Calculated properties

Within LDA, AuAgCd2 (Fm-3m) is found to have a V/N of 17 Å3/atom. In the lab, AuAgCd2 (Fm-3m) shows a volume of 18.35 Å³/atom (diffraction).
Within PET-OMAD-S (machine-learned potential), norsethite BaMgC2O6 (No. 167) (at 4 GPa) is found to have a V/N of 12 Å3/atom. In experiments on BaMgC2O6 (R32) at ambient pressure, the volume is 12.19 Å³/atom (diffraction).
Within PBEsol, SnGe (P3m1) (-2.4% uniaxial strain along [0001]) is found to have a density of states N(E) averaged over approximately EF ± 0.2 eV of 0.111 states/eV per atom and an applied uniaxial stress (σ > 0 for tension) of -2.303 GPa.
Within PBEsol, NiAgCu2 (No. 3) ((001) biaxial strain, ε = +3%) is found to have a V/N of 13 Å3/atom.